Computed values

## ZnGeN2 (#166), +0.5% equibiaxial strain in (10-10)
PET-OMAD-S (machine-learned potential) results
lowest optical-branch frequency at the BZ center (negative for an imaginary mode): 88.40 cm^-1

## GaSi2VO8 (#119)
SevenNet-l3i5 (machine-learned potential) results
average volume per atom: 10 Å³/atom

## Mn3PbSO8 (#43)
PBE+U results
maximum site-projected spin moment: 4.540 μB

## Mg2CdZnO4 (#123), -1.5% equibiaxial strain in (001)
HSE06 results
calculated E_gap: 1.8 eV

## NaInSe2 (R-3m), +1.2% uniaxial strain along [1-100]
revPBE+D3(BJ) results
calculated lowest direct bandgap: 1.398 eV

## ordered In1.5Al0.5O3 (#146)
SevenNet-0 (machine-learned potential) results
remark: without LO-TO splitting
highest-frequency Γ mode without LO–TO splitting: 597 cm^-1

## NiNaF3 (#221)
PBE+U results
remark: doubtful
incompressibility: 84 GPa

## In2NSb (#115)
PBEsol results
C11: 33.72 GPa
C12: 102.4 GPa
C13: 68.84 GPa
C33: 70.54 GPa
C44: 12.00 GPa

## In5Te3S2 (I4/mmm), -3% uniaxial strain along [100]
PBE+D4 results
near-Fermi-level density of states (DOS, window half-width ≈ 0.2 eV): 0.386 states/eV per atom

## Mg2TiSnO6 (#146)
PBEsol results
a-axis length: 5.171 Å
lattice parameter c: 13.96 Å
volumetric mass density: 4.794 g/cc
mean nearest-neighbour (NN) spacing: 1.974 Å
d_min(Sn–first shell): 2.017 Å
longest Sn–neighbour distance in the first coordination sphere: 2.158 Å

## WMoTe4, sheet
LDA results
calculated E_gap: 0.0 eV

## antiperovskite Ca3PbO, external pressure of 3 GPa
PBEsol results
average volume per atom: 21 Å³/atom
measured: Ca3PbO (Pm-3m) at ambient pressure: volume 22.77 Å³/atom (diffraction)

## GdHgAl (#194), keeping the GdHgPb lattice
PBE results
calculated E_gap: 0.0 eV

## MnCoNi2 (#47)
PW91 results
remark: not the ground state
near-Fermi-level density of states (DOS, window half-width ≈ 0.2 eV): 1.150 states/eV per atom
average vF: 2.251 10⁵ m/s
spin polarisation of the electronic states near the Fermi level: 5.78 %
maximum site-projected spin moment: 2.667 μB

## stishovite (SiO2) (P42/mnm)
BKS (force field) results
remark: doubtful
ΔE relative to Ama2: -133.9 meV atom⁻¹

## In2GaN3 (#8), -1.5% equibiaxial strain in (010)
PBEsol results
a-axis length: 12.42 Å
unit-cell edge length b: 3.449 Å
lattice parameter c: 7.987 Å
volumetric mass density: 6.856 g/cc
mean nearest-neighbour (NN) spacing: 2.019 Å
d_min(In–first shell): 2.105 Å

## ZrTiGe2 (P-6m2), started as P-6m2
vdW-DF-cx results
near-Fermi-level density of states (DOS, window half-width ≈ 0.2 eV): 0.220 states/eV per atom
average vF: 3.839 10⁵ m/s

## EuRh8CoSi2 (#141)
PBE+U results
a-axis length: 10.41 Å
lattice parameter c: 6.742 Å

## GeC (#156)
PBEsol0 results
calculated E_gap: 3.6 eV

## Eu2Pt6NiIn16 (Cmmm)
PBE+U results
a-axis length: 12.26 Å
unit-cell edge length b: 20.49 Å
lattice parameter c: 4.519 Å

## Ti2Pt2GeSi (P-4m2)
r2SCAN results
calculated E_gap: 1.1 eV

## IF3 (#36), +3% shear, axes [001] and [010]
revTPSS results
conduction-band effective mass: 2.89 m0

## Zr3AlC2 MAX phase
revPBE results
near-Fermi-level density of states (DOS, window half-width ≈ 0.4 eV): 0.295 states/eV per atom

## BaB2ZrO6 (#148), +1% equibiaxial strain in (0001)
PET-MAD-S 1.6 (machine-learned potential) results
strain energy: 1.672 meV atom⁻¹
average in-plane stress (tensile positive): 2.046 GPa